First-principles data

Q: What does DFT-r2SCAN give for LiAgRuCl6 in P-31c?
A: The volume is 21.8 A^3/atom.

Task: estimate the DFT-r2SCAN result for NaLiCdF4 in Imma.
Answer: volume 13.1 A^3/atom

Q: What does DFT-r2SCAN give for Ca8Au2Ga in Cm?
A: The volume is 31.9 A^3/atom.

Task: estimate the DFT-r2SCAN result for LiBaUN3 in P21/m.
Answer: volume 16.0 A^3/atom

Q: What does DFT-r2SCAN give for Hf4Ti2In3N3 in C2/c?
A: The volume is 16.0 A^3/atom.

Task: estimate the DFT-r2SCAN result for Sc3MgN in C2/m.
Answer: volume 19.0 A^3/atom

Task: estimate the DFT-r2SCAN result for Zr2IrZn16 in R3m.
Answer: volume 14.7 A^3/atom

Task: estimate the DFT-r2SCAN result for LaNiPtZn in R3m.
Answer: volume 19.6 A^3/atom

Task: estimate the DFT-r2SCAN result for Rh6Zn5As in Immm.
Answer: volume 13.4 A^3/atom

Task: estimate the DFT-r2SCAN result for Ru2TaAl in P4/mmm.
Answer: volume 14.5 A^3/atom

Task: estimate the DFT-r2SCAN result for Li2ErYSe4 in P2/m.
Answer: volume 22.9 A^3/atom

Task: estimate the r2SCAN+rVV10 result for NaGaTeSe in Cc.
Answer: volume 28.7 A^3/atom

Q: What does DFT-r2SCAN give for antimony phosphate in Cmcm?
A: The volume is 13.9 A^3/atom.

Q: What does DFT-r2SCAN give for NiAs-type MnSb in P63/mmc?
A: The volume is 21.6 A^3/atom.
In the lab, it shows a volume of 21.26 Å³/atom (diffraction).

Q: What does DFT-r2SCAN give for CaPt2In3 in Pn-3m?
A: The volume is 23.2 A^3/atom.

Q: What does DFT-r2SCAN give for CaAu4Zn2Al in R-3m?
A: The volume is 18.4 A^3/atom.

Task: estimate the DFT-r2SCAN result for Tl2Cu2CrSe4 in C2/m.
Answer: volume 22.3 A^3/atom

Q: What does r2SCAN+rVV10 give for LaPuH2I4 in P-6m2?
A: The volume is 28.8 A^3/atom.

Task: estimate the r2SCAN+rVV10 result for C24H23BrO3 in P1.
Answer: volume 9.5 A^3/atom

Task: estimate the r2SCAN+rVV10 result for C17H38N4O3 in P1.
Answer: volume 7.8 A^3/atom

Task: estimate the r2SCAN+rVV10 result for K2Y2TeS6 in C2/m.
Answer: volume 27.3 A^3/atom

Q: What does DFT-r2SCAN give for Fe15Co in Pm-3m?
A: The volume is 11.6 A^3/atom.

Task: estimate the DFT-r2SCAN result for SrIn3Al in I4mm.
Answer: volume 27.2 A^3/atom

Task: estimate the DFT-r2SCAN result for Ta5B2As in I4/mcm.
Answer: volume 14.1 A^3/atom

Task: estimate the r2SCAN+rVV10 result for Sr2CuHfSe5 in Cmc21.
Answer: volume 24.6 A^3/atom

Q: What does r2SCAN+rVV10 give for K2PaBr6 in P21/c?
A: The volume is 34.9 A^3/atom.

Q: What does DFT-r2SCAN give for FrTlF2 in C2/m?
A: The volume is 26.5 A^3/atom.

Q: What does DFT-r2SCAN give for Y5PdIn4 in P4/mmm?
A: The volume is 25.5 A^3/atom.

Task: estimate the r2SCAN+rVV10 result for Rb4HgBi2 in R-3m.
Answer: volume 50.2 A^3/atom

Task: estimate the DFT-r2SCAN result for Rb2Pt3ZrS6 in Fmmm.
Answer: volume 24.7 A^3/atom

Q: What does r2SCAN+rVV10 give for Tl4GeSiS6 in P1?
A: The volume is 26.1 A^3/atom.

Task: estimate the DFT-r2SCAN result for Sc4RuPt3 in P4/mmm.
Answer: volume 17.3 A^3/atom